PET-MAD-S 1.6 (machine-learned potential) predicts that Hf5Nb3C8 [P4/mmm, no. 123] has a volume of 12.0 Å³/atom.
MEAM (force field) predicts that Mn3Co2Ni7 [P2/m, no. 10] ((001)-plane biaxial strain: -0.8%) has a volume of 11.2 Å³/atom.
PBE+D3(BJ) gives AlB5As6 [P-6m2, no. 187] a volume of 19.0 Å³/atom.
rigid-ion Morse (force field) predicts that BaSrTi2O6 [Pmm2, no. 25] (remark: doubtful) has a volume of 12.4 Å³/atom.
In experiments on unstrained La (Fm-3m), the volume is 37.03 Å³/atom (diffraction). BLYP predicts that hcp La [P63/mmc, no. 194] (uniaxial strain ε = +2.4% along [11-20]) has a volume of 41.0 Å³/atom.
Experimentally, GeSe (Pnma) has a volume of 22.91 Å³/atom (diffraction). DFT-PBE predicts that rock-salt GeSe [Fm-3m] has a volume of 22.7 Å³/atom.
GFN1-xTB (tight binding) predicts that Ga6Al2P7As [P3m1, no. 156] ((0001)-plane biaxial strain: +1.5%) has a volume of 22.8 Å³/atom.
PBE+D3(BJ) gives SnPtS4 [P2/m] (-0.5% biaxial strain in the (100) plane) a volume of 20.0 Å³/atom.
Experimentally, AlAsO4 (P3221) has a volume of 13.61 Å³/atom (173 K, diffraction). SevenNet-l3i5 (machine-learned potential) predicts that alarsite (AlAsO4) has a volume of 14.5 Å³/atom.
DFT-PBE predicts that In2GaAlO6 [Cm] (-1.2% uniaxial strain along [100]) has a volume of 12.0 Å³/atom.
DFT (LDA) predicts that MgCd2ZnS4 [Pm, no. 6] ((001)-plane biaxial strain: +1.2%) has a volume of 22.2 Å³/atom.
PBE+D3 gives In5P2As3 [R3m] a volume of 28.0 Å³/atom.
DFT (r2SCAN) predicts that NbW2TaSi5 [Cm] has a volume of 14.8 Å³/atom.
GFN1-xTB (tight binding) gives GeSi3 [P3m1] (-1.2% biaxial strain in the (0001) plane) a volume of 22.2 Å³/atom.
Experimentally, In2O3 (R-3c) has a volume of 12.61 Å³/atom (diffraction). r2SCAN+D3(BJ)-ATM predicts that Rh2O3(III)-type In2O3 has a volume of 12.5 Å³/atom.
DFT-PBEsol predicts that GaAl3N4 [Cm, no. 8] has a volume of 10.7 Å³/atom.
PET-OMat-S (machine-learned potential) gives SiGe [P63mc, no. 186] ((0001)-plane biaxial strain: -4.5%) a volume of 20.4 Å³/atom.
DFT (r2SCAN) gives Ti5SiN8 [F-43m] a volume of 10.4 Å³/atom.
DFT (LDA) predicts that NiCoIn [P3m1] has a volume of 12.9 Å³/atom.
PET-OMat-S (machine-learned potential) gives Mg3ZnSe4 [R-3m] a volume of 20.6 Å³/atom.
vdW-DF-C09 predicts that GeSb2S4 [R3m, no. 160] (at p = 1.5 GPa) has a volume of 22.2 Å³/atom.
DFT-PBEsol predicts that beta-pyrochlore CsOs2O6 (at p = 3 GPa) has a volume of 14.2 Å³/atom.
DFT-PBE predicts that Na2Bi2SO3 [Imm2, no. 44] has a volume of 20.7 Å³/atom.
Experiment gives Cs2TlBiF6 (Fm-3m) a volume of 23.01 Å³/atom (diffraction). PET-OMat-S (machine-learned potential) predicts that Cs2TlBiF6 [Fm-3m, no. 225] has a volume of 24.6 Å³/atom.
Experiment gives RbAgO (I4/mmm) a volume of 23.74 Å³/atom (diffraction). DFT-PBEsol gives RbAgO [I4/mmm, no. 139] a volume of 23.9 Å³/atom.
r2SCAN+rVV10 gives Ge4SSe2Te [Pm, no. 6] (Pm configuration, 22% heteroatomic pairs) a volume of 24.2 Å³/atom.
GFN1-xTB (tight binding) gives NbMo3S7Se [P3m1, no. 156] ((0001)-plane biaxial strain: -0.5%) (remark: doubtful: it relaxed to a cell whose proportions differ from the given one's by over 8%) a volume of 17.4 Å³/atom.
DFT-PBE predicts that LiCaSn2 [F-43m, no. 216] has a volume of 26.9 Å³/atom.
DFT-PBEsol predicts that Mg4SeTe3 [Cm, no. 8] ((001)-plane biaxial strain: +3%) has a volume of 32.3 Å³/atom.
Experiment gives BaZnF4 (Cmc21) a volume of 14.72 Å³/atom (113 K, diffraction). DFT-PBE gives BaZnF4 [Cmc21] a volume of 15.6 Å³/atom.
PET-OMat-S (machine-learned potential) gives TiNiGe2Si2 [C2, no. 5] (at p = 20 GPa) a volume of 12.8 Å³/atom.
Experimentally, BeBr2 (Ibam) has a volume of 26.77 Å³/atom (diffraction). MACE-MPA-0+D3(BJ) (machine-learned potential) gives alpha-BeBr2 a volume of 26.8 Å³/atom.